PbSnSeTe (R3m), (11-20) surface, 8.8 Å film by LDA (remark: doubtful: it includes the strain energy of another functional's geometry) → surface energy σ 0.4 J m-2
zinc-blende GaP (F-43m), (110) surface, 5.8 Å film by r2SCAN (remark: doubtful: it includes the strain energy of another functional's geometry) → surface energy σ 1.0 J m-2; vs experiment: surface energy = 1.9 J/m² (zinc-blende, (110) face)
orthorhombic titanium monosilicide (Cmmm) by LDA → a-axis length 3.586 Å, lattice constant b 4.087 Å, c-axis lattice parameter 3.766 Å, density ρ 4.569 g/cm^3, mean nearest-neighbour distance 2.600 Å, minimum interatomic distance 2.600 Å; vs experiment: TiSi (Pnma): density = 4.21 g/cm³ (X-ray)
Cr2AsPS8, ultrathin sheet by PBE → ionisation energy 5.8 eV
trigonal Al5GaN6 (P3m1), neutral point defect Al_Ga, periodic cell with 48 atoms by PBEsol → mean outward displacement of first-shell atoms from the defect site -0.044 Å, largest host-atom relaxation distance 0.051 Å
c-boron monophosphide, (110) surface, film thickness 9.6 Å by LDA → ionisation energy 5.7 eV
rhombohedral SnPbSSe (R3m) by PBEsol → a-axis length 4.185 Å, c-axis lattice parameter 20.50 Å, density ρ 7.000 g/cm^3, mean nearest-neighbour distance 2.923 Å, minimum interatomic distance 2.887 Å
WTeMo2O12 (Imm2) by LDA → mean nearest-neighbour (NN) distance of tellurium for a coordination number of 5 1.893 Å
GaS, sheet by PBEsol → a-axis length 3.588 Å, distance between the outermost atomic planes 4.651 Å
monoclinic AlGa3As2P2 (Cm), (010) surface, film thickness 7.9 Å by r²SCAN+D3(BJ)-ATM → surface energy σ 0.9 J m-2
α-quartz germanium oxide, (0001) surface, film thickness 5.7 Å by revTPSS → ionisation energy 8.2 eV
3R-MoS2 (R3m), sheet, 5 layers by PBE+D3(BJ) (remark: doubtful) → E_vac − E_CBM 4.2 eV; vs experiment: MoS2 (P63/mmc): electron affinity = 4 eV
tetragonal Al2RuNbTi (I4mm), (110) surface, film thickness 6.5 Å by r2SCAN → mean nearest-neighbour distance 2.588 Å, film thickness (nucleus to nucleus) 4.814 Å, minimum interatomic distance 2.456 Å
rhombohedral Al2GaInO6 (R3) by RPBE+D3 → energy relative to the composition-weighted average of GaAlO3 and InAlO3 in their R3c forms 12.60 meV atom⁻¹
orthorhombic AlGa3InSb5 (Imm2), neutral point defect Al_Sb (site 5 of 5), periodic cell with 30 atoms by PBE → mean outward displacement of first-shell atoms from the defect site -0.138 Å, largest host-atom relaxation distance 0.164 Å
orthorhombic Ta6CN5 (Amm2) by MACE-MPA-0 (machine-learned potential) → bulk modulus B 298 GPa
HfNbCN (R3m), Bi substituting for Nb, 1 in 7 by PBE → a-axis length 3.235 Å, c-axis lattice parameter 15.87 Å, average distance from the dopant site to its 6 nearest neighbors 2.406 Å, relative change in mean atomic volume 3.655 %
fcc elemental silver, point defect Cu_Ag, 1/27 substitution by PBEsol → substitution energy 0.4 eV
trigonal Al4SeS3 (P3m1), neutral point defect Se_i, periodic cell with 32 atoms by r²SCANh → calculated largest eigenvalue gap in the neighborhood of the Fermi level 1.925 eV, calculated occupied-unoccupied gap 1.925 eV
cubic CuIrBeLi (F-43m), point defect Ag_Cu, 1/8 substitution by PBEsol → substitution energy 0.3 eV
tetragonal SrTiO3 (I4/mcm) by PBEsol → calculated electronic band gap 1.9 eV; vs experiment: band gap = 3.25 eV (perovskite, single crystal, 8 K, time-gated photoluminescence)
IrCoSi4 (R-3m), Au substituting for Ir, 1 in 4 by PBEsol → average DOS within approximately ±0.4 eV of the Fermi level 0.279 states/eV per atom
Ga6Te3SeS2, neutral point defect Te_S in a sheet, 36-atom simulation cell, with respect to the elemental phases by MACE-MPA-0 (machine-learned potential) → E_form 0.1 eV
monoclinic GeSiCSn (Pm), neutral point defect Si_i, 24-atom simulation cell, with respect to the elemental phases by r2SCAN → E_form 4.4 eV
VCrPt4 (C2/m) by PBE (remark: not the ground state) → cell volume per atom 15 Å^3/atom
MoWO6 (P-1) by PBEsol → energy relative to the composition-weighted average of WO3 and MoO3 in their P21/c forms 5.855 meV atom⁻¹
orthorhombic GaInN2 (Pmc21), (010) surface, film thickness 5.9 Å by PBEsol (remark: doubtful: it includes the strain energy of another functional's geometry) → surface energy σ 1.4 J m-2
monoclinic PtSnS4 (C2/m), ultrathin sheet, layer count 1 by PBE+D3(BJ) → formation energy per atom -0.4 eV atom⁻¹
orthorhombic CuBe3O4 (Amm2), point defect N_O (next to 4 Be), 1/16 substitution by r2SCAN (remark: doubtful: it includes the strain energy of another functional's geometry) → substitution energy 5.6 eV
trigonal stannic oxide (P3221), (0001) surface, film thickness 10.4 Å by HSE06@PBE → E_vac − E_CBM 5.4 eV; vs experiment: SnO2 (P42/mnm): electron affinity = 4.8 eV
B2 DyMg by PBE → average DOS within approximately ±0.2 eV of the Fermi level 6.915 states/eV per atom, avg. Fermi velocity v_F 0.503 10⁵ m/s, spin polarisation of the electronic states near the Fermi level -85.84 %, maximum site-projected spin moment 5.543 μ_B; vs experiment: ordered moment = 6 μB (powder, for Dy, neutron diffraction)
monoclinic HfSSe (C2/m), ultrathin sheet, 2L by HSE06@PBE → calculated electronic band gap 1.5 eV